{"compound": "rhombohedral Ga4N2PSb", "space_group": "R3m, #160", "method": "vdW-DF-C09", "density of states N(E) averaged over approximately E_F ± 0.2 eV [states/eV per atom]": 0.181}
{"compound": "monoclinic CoAuInSb", "space_group": "P2/m, #10", "system": "Pm chemical order, 67% hetero-pairs", "method": "PBEsol", "density of states N(E) averaged over approximately E_F ± 0.4 eV [states/eV per atom]": 0.560, "configurational energy (Pmn21 ordering taken as zero) [meV/atom]": 14.66}
{"compound": "monoclinic Ga2Si2S7", "space_group": "C2/m, #12", "method": "SCAN", "V/N [Å³ per atom]": 22}
{"compound": "COS", "space_group": "R3m", "system": "at 1 GPa", "method": "LDA", "frequency of the lowest Γ-point optical mode (negative values denote imaginary frequencies) [cm^-1]": 137.7}
{"compound": "rhombohedral LiCa2AgCl6", "space_group": "R3, #146", "system": "P = 1.5 GPa", "method": "HSEsol", "strong optical absorption onset E_onset at 10 μm⁻¹ [eV]": 6.413, "reflectivity at 589 nm [%]": 7.642, "refractive index at a wavelength of 589 nm": 1.764, "extinction coefficient k at 589 nm": 0.000, "refractive index at a wavelength of 193 nm": 2.316, "extinction coefficient k at 193 nm": 0.152}
{"compound": "monoclinic AgCuZn4", "space_group": "C2/m, #12", "method": "BEEF-vdW", "remark": "doubtful: it relaxed to a cell whose proportions differ from the given one's by over 8%", "V/N [Å³ per atom]": 15}
{"compound": "orthorhombic SrZnGa2", "space_group": "Cmcm, #63", "method": "vdW-DF-C09", "remark": "doubtful: it includes the strain energy of another functional's geometry", "enthalpy of formation [eV atom⁻¹]": -0.4}
{"compound": "monoclinic Ga2SeSTe", "space_group": "Cc, #9", "system": "under +3% shear between [010] and [001]", "method": "r2SCAN", "remark": "doubtful", "effective mass of electrons [m_e]": 0.40}
{"compound": "rhombohedral Zr4MoN5", "space_group": "R-3m, #166", "method": "r2SCAN", "unit cell dimension a [Å]": 3.233, "unit cell dimension c [Å]": 38.68, "crystallographic density D_x [g/cm3]": 7.556, "avg. NN distance r_NN [Å]": 2.257}
{"compound": "monoclinic Zr3SSe3Te2", "space_group": "Cm, #8", "method": "rev-vdW-DF2", "enthalpy of formation [eV atom⁻¹]": -1.3}
{"compound": "Ag3AsO3", "space_group": "R3c", "method": "LDA", "theoretical band gap [eV]": 1.7}
{"compound": "monoclinic C", "space_group": "C2/m, #12", "system": "uniaxially strained by -1% along [100]", "expt.": "unstrained C (Fd-3m): volume = 5.67 Å³/atom (293 K, diffraction)", "method": "PBEsol", "V/N [Å³ per atom]": 6}
{"compound": "Se", "space_group": "C2221", "expt.": "Se (P3221): smallest direct gap = 1.95 eV (at an unstated temperature)", "method": "r2SCAN+D3(BJ)", "remark": "doubtful: it relaxed to a cell whose proportions differ from the given one's by over 8%", "theoretical direct band gap [eV]": 1.753}
{"compound": "monoclinic AlBPSb", "space_group": "Pm, #6", "method": "MACE-MPA-0 (machine-learned potential)", "enthalpy of formation [eV atom⁻¹]": 0.0}
{"compound": "rhombohedral Ga6PAs5", "space_group": "R3, #146", "method": "PET-MAD-S 1.6 (machine-learned potential)", "VRH shear modulus G [GPa]": 41.73, "E_VRH [GPa]": 103.3, "stiffness matrix element C11 [GPa]": 126.6, "stiffness matrix element C12 [GPa]": 42.16, "stiffness matrix element C13 [GPa]": 26.72, "stiffness matrix element C33 [GPa]": 147.4}
{"compound": "hexagonal NbMo3Co3", "space_group": "P-6m2, #187", "system": "uniaxially strained by -1.5% along [11-20]", "method": "PBEsol", "density of states N(E) averaged over approximately E_F ± 0.2 eV [states/eV per atom]": 0.965, "elastic strain energy [meV/atom]": 3.186, "σ (uniaxial, tension positive) [GPa]": -5.507}
{"compound": "tetragonal FeRhCu", "space_group": "P4/nmm, #129", "method": "MACE-MPA-0 (machine-learned potential)", "stiffness matrix element C44 [GPa]": 91.41, "Poisson's ratio from the Hill-averaged bulk and shear moduli": 0.316, "longitudinal sound speed in the polycrystalline material [km s⁻¹]": 4.962, "S-wave velocity of the polycrystalline material [km s⁻¹]": 2.574, "Debye temperature (elastic) [K]": 364.9}
{"compound": "orthorhombic Sr3Zn2Sn2", "space_group": "Immm, #71", "method": "PET-MAD-S 1.6 (machine-learned potential)", "V/N [Å³ per atom]": 31}
{"compound": "cubic Zr3Ge", "space_group": "Pm-3n, #223", "method": "optB88-vdW", "V/N [Å³ per atom]": 21}
{"compound": "rhombohedral TaV2C2", "space_group": "R-3m, #166", "system": "biaxially strained by +1.6% in the (11-20) plane", "method": "r2SCAN", "V/N [Å³ per atom]": 11}
{"compound": "monoclinic BaCuBiS3", "space_group": "P2_1/m, #11", "method": "r2SCAN0", "theoretical band gap [eV]": 2.8}
{"compound": "orthorhombic Bi2GeO5", "space_group": "Cmc2_1, #36", "system": "uniaxially strained by -3.6% along [010]", "method": "r2SCAN", "remark": "doubtful", "directionally averaged hole effective mass (harmonic mean) [m_e]": 1.674}
{"compound": "MnRu3Al2", "space_group": "P4/mmm", "method": "SevenNet-l3i5 (machine-learned potential)", "remark": "not the ground state", "VRH shear modulus G [GPa]": 81.62, "E_VRH [GPa]": 217.7, "stiffness matrix element C11 [GPa]": 292.3, "stiffness matrix element C12 [GPa]": 168.5, "stiffness matrix element C13 [GPa]": 169.9, "stiffness matrix element C33 [GPa]": 371.9}
{"compound": "tetragonal SrPd2GaAl", "space_group": "I-4m2, #119", "method": "PET-OMat-S (machine-learned potential)", "stiffness matrix element C44 [GPa]": 29.43, "Poisson's ratio from the Hill-averaged bulk and shear moduli": 0.371, "longitudinal sound speed in the polycrystalline material [km s⁻¹]": 3.892, "S-wave velocity of the polycrystalline material [km s⁻¹]": 1.764, "Debye temperature (elastic) [K]": 215.7}
{"compound": "tetragonal Ag3In4Sn", "space_group": "P4mm, #99", "system": "at the lattice parameters of Ni3In4Sn", "method": "r2SCAN", "theoretical band gap [eV]": 0.0}
{"compound": "rhombohedral Cu6Si", "space_group": "R-3m, #166", "method": "r2SCAN", "density of states N(E) averaged over approximately E_F ± 0.2 eV [states/eV per atom]": 0.273}
{"compound": "TaW4TiN6", "space_group": "P-6m2", "method": "PBEsol", "density of states N(E) averaged over approximately E_F ± 0.4 eV [states/eV per atom]": 0.408}
{"compound": "rhombohedral LaAg4Al3", "space_group": "R-3m, #166", "method": "OFR2", "remark": "doubtful: it includes the strain energy of another functional's geometry", "enthalpy of formation [eV atom⁻¹]": -0.2}
{"compound": "TlSe-type InGaSe2", "space_group": "I4/mcm, #140", "system": "biaxially strained by +1.2% in the (001) plane", "method": "HSEsol+SOC", "remark": "doubtful: the gap is so narrow that the bands may be crossed or inverted", "theoretical direct band gap [eV]": 0.130}
{"compound": "trigonal Nb2Ru", "space_group": "P-3m1, #164", "method": "PBEsol+SOC", "density of states N(E) averaged over approximately E_F ± 0.2 eV [states/eV per atom]": 0.489}
{"compound": "trigonal RuRh2Al3", "space_group": "P-3m1, #164", "method": "r2SCAN", "crystallographic density D_x [g/cm3]": 8.156, "avg. NN distance r_NN [Å]": 2.572, "unit cell dimension a [Å]": 4.208, "unit cell dimension c [Å]": 5.149, "average of the 8 shortest interatomic distances from the Rh site [Å]": 2.578}
{"compound": "tetragonal HfNb2N", "space_group": "P4/nmm, #129", "method": "RPA@r2SCAN", "remark": "doubtful: it includes the strain energy of another functional's geometry", "enthalpy of formation [eV atom⁻¹]": -0.8}